Calculated properties

| crystal | symmetry | system | functional | remark | result | measured |
|---|---|---|---|---|---|---|
| AlSb | F-43m | - | DFT-r2SCAN | - | heat of formation -0.27 eV per atom | formation enthalpy = -50.4 kJ/mol, or -0.2612 eV/atom (298 K, tabulated standard enthalpy) |
| C | Fd-3m | -1.2% uniaxial strain along [111] | DFT-r2SCAN | without LO-TO splitting | ω_max(Γ) 1361 1/cm | unstrained C (diamond, Fd-3m): highest zone-centre phonon = 1332 cm⁻¹ (single crystal, T2g, Raman) |
| AlSe | P63/mmc | - | r²SCAN+D3(BJ) | - | heat of formation -0.41 eV per atom | - |
| Hg2Zn3S2Te3 | Imm2 | - | r²SCAN+D3(BJ)-ATM | - | directional harmonic mean hole mass ⟨1/m_h*⟩⁻¹ 0.135 m0 | - |
| Sr2Ag2Se3 | C2/m | - | SevenNet-0 (machine-learned potential) | - | heat of formation -1.19 eV per atom | - |
| ZnSiAs2 | R3m | (11-20) biaxial strain, ε = +1% | PET-MAD-S 1.6 (machine-learned potential) | - | mean atomic volume 22.1 Å³/atom | - |
| BaLa2Ru | R3m | - | MS-B86bl | doubtful | mean Fermi speed 2.675 10⁵ m/s | - |
| MgZrZn | P4/nmm | - | DFT-r2SCAN | - | cell length a 3.121 Å; c-axis length 12.01 Å; volumetric mass density 5.133 g/cm^3; average nearest-neighbour interatomic distance 2.855 Å; smallest first-neighbour distance of zirconium 2.948 Å; d_max from Zr to its first coordination shell 3.222 Å | - |
| P2O3 | Fdd2 | - | DFT-HSE06 | - | calculated bandgap 5.40 eV | - |
| NbRh | P2/m | 3 GPa | DFT-HSE06 | - | mean atomic volume 15.3 Å³/atom | NbRh (P4/mmm) at ambient pressure: volume = 15.38 Å³/atom (diffraction) |
| CoNi7 | Fm-3m | - | HISS | - | magnetic moment 1.02 μB per atom | - |
| D019 WCo3 | - | ε_[0001] = -3%, uniaxial | DFT-PBEsol | - | DOS near E_F (about ±0.2 eV) 0.843 states/eV per atom; spin polarisation in the vicinity of the Fermi level -3.34 %; maximum site-projected spin moment 0.190 μB; strain energy E_s 16.39 meV atom⁻¹; uniaxial stress (+ tensile, − compressive) -15.42 GPa | - |